DFT results

Al3GaN3As (Pm) by r²SCAN -> a 5.368 angstrom, b lattice parameter 3.322 angstrom, unit-cell parameter c 5.894 angstrom, mass per unit volume 4.228 g/cm3, mean nearest-neighbor separation 1.963 angstrom, angle between the a and c axes of the conventional cell 90.69 deg
Al3InN3P (Pm) by r²SCAN -> a 5.582 angstrom, b lattice parameter 3.365 angstrom, unit-cell parameter c 5.839 angstrom, mass per unit volume 4.069 g/cm3, mean nearest-neighbor separation 1.968 angstrom, angle between the a and c axes of the conventional cell 90.01 deg
AgInGeO4 (I-4) by r2SCAN+D3(BJ) (remark: doubtful: it includes the strain energy of another functional's geometry) -> formation energy per atom -1.37 eV per atom
Cu2InFeSe4 (I-42m) by HSE06 -> formation energy per atom -0.50 eV per atom
Heusler GaIr2Mn by PBEsol (remark: without LO-TO splitting) -> top zone-centre optical mode 248 cm-1
Na (Im-3m), (111) in-plane biaxial strain of -2.25%, no out-of-plane cell relaxation by PBEsol -> electrical resistivity at 300 K 3.0 μΩ cm [expt.: unstrained Na (Im-3m): resistivity = 4.2 μΩ cm (273 K, printed as conductivity)]
Cd2Nb (P6/mmm) by WC -> lowest ω_opt(Γ) (< 0 if imaginary) 38.31 cm-1
SnNi2Co2Y (Cmmm) by rVV10 -> formation energy per atom -0.20 eV per atom
AuRbS2 (Pmmm) by PET-OMat-S (machine-learned potential) -> incompressibility 24 GPa
AlCu (P4_2/mmc) by LDA -> volume 12.7 Å³/atom [expt.: AlCu (C2/m): volume = 14.03 Å³/atom (diffraction)]
BiCa4Te2Br (I4/mmm), pressurized to 1 GPa by MACE-MPA-0 (machine-learned potential) -> lowest ω_opt(Γ) (< 0 if imaginary) 54.45 cm-1
SnAl2SrO6 (R3) by SevenNet-l3i5 (machine-learned potential) -> formation energy per atom -2.50 eV per atom